DFT results

- B2PSb (P-4m2), at 6 GPa: PBEsol0 computed direct band gap 1.964 eV
- wurtzite AlN (P63mc), -0.75% uniaxial strain along [11-20]: PBE+D2 computed direct band gap 4.208 eV; vs measured: unstrained AlN (wurtzite, P63mc): band gap 6.2 eV (300 K, direct)
- elemental silicon (Si), external pressure of 8 GPa: PBE0@PBE computed direct band gap 3.948 eV; vs measured: Si (Fd-3m) at ambient pressure: smallest direct gap 3.45 eV (low temperature)
- Ga2AlP2Sb (I-4m2, No. 119): HSE06@PBE computed direct band gap 1.201 eV
- Cd2ZnS3 (P3m1, No. 156): HSE06@PBE computed direct band gap 2.221 eV
- lithium fluoride (LiF), biaxially strained by +2% in the (111) plane: PBEsol0 computed direct band gap 11.71 eV; vs measured: unstrained LiF (rock salt, Fm-3m): band gap 13.7 eV (mostly low-temperature values)
- beta-cristobalite SiO2 (I-42d), +2.25% biaxial strain in the (001) plane: HSE06@PBE computed direct band gap 7.582 eV; vs measured: unstrained SiO2 (P42/mnm): optical gap 8.75 eV (single crystal, 290 K, optical absorption threshold)
- wurtzite zinc(II) sulfide, biaxially strained by -3% in the (0001) plane: GW (G0W0@LDA) computed direct band gap 3.437 eV; vs measured: unstrained ZnS (2H, P63mc): band gap 3.91 eV (2 K, gap at Gamma)
- HgZn2SSe2 (I-4m2, No. 119): LAK computed direct band gap 1.253 eV
- carobbiite (potassium fluoride), external pressure of 15 GPa: rSCAN computed direct band gap 8.366 eV; vs measured: KF (Fm-3m) at ambient pressure: band gap 10.8 eV
- antifluorite dipotassium selenide: DFT-PBE computed direct band gap 2.399 eV
- zinc(II) selenide (ZnSe), biaxially strained by -1.5% in the (001) plane: HSE06@PBE computed direct band gap 2.382 eV; vs measured: unstrained ZnSe (zincblende, F-43m): band gap 2.7 eV (298 K)